Task: estimate the PBE result for monoclinic HfO2 (P21/c) (-3% uniaxial strain along [010]).
Answer: volume 11.6 Å³ per atom
In the lab, unstrained HfO2 (P21/c) shows a volume of 11.53 Å³/atom (diffraction).

Q: What does PET-OMat-S (machine-learned potential) give for TlGaSb2 (P4/mmm) (remark: doubtful: it relaxed to a cell whose proportions differ from the given one's by over 8%)?
A: The volume is 27.7 Å³ per atom.

Q: What does PBEsol give for iron phosphate (FePO4) (Cmcm) (AFM stacking of FM (001) layers)?
A: The volume is 10.8 Å³ per atom.
In the lab, FePO4 (P3121) shows a volume of 13.73 Å³/atom (diffraction).

Q: What does PET-OMat-S (machine-learned potential) give for ordered Mg0.5Cd0.5SnO2 (P3m1)?
A: The volume is 18.4 Å³ per atom.

Task: estimate the r2SCAN result for Hf3Zr3Al6C10 (P3m1) (+4.5% biaxial strain in the (11-20) plane).
Answer: volume 12.9 Å³ per atom

Task: estimate the MACE-MPA-0 (machine-learned potential) result for tin monosulfide (SnS) (P-6m2).
Answer: volume 25.1 Å³ per atom
Experiment gives SnS (Pnma) a volume of 24.31 Å³/atom (diffraction).

Task: estimate the MACE-MPA-0+D3(BJ) (machine-learned potential) result for trigonal selenium (P3221) (biaxially strained by -1.2% in the (0001) plane) (remark: doubtful: it relaxed to a cell whose proportions differ from the given one's by over 8%).
Answer: volume 28.3 Å³ per atom
In experiments on unstrained Se (P3221), the volume is 27.10 Å³/atom (diffraction).

Task: estimate the SevenNet-l3i5 (machine-learned potential) result for rock-salt lutetium monosulfide (Fm-3m).
Answer: volume 19.5 Å³ per atom
Measurements on it find a volume of 19.12 Å³/atom (diffraction).